Calculated properties

MnPS₃ (#12), +1% (001) biaxial strain; vdW-DF; highest spin magnetic moment among all atomic sites 4.389 μ_B [measured: unstrained MnPS3 (C2/m): ordered moment 4.43 μB (for Mn, by neutron diffraction)]
FeVO₂F₄ (#144); PBE+U; highest spin magnetic moment among all atomic sites 4.350 μ_B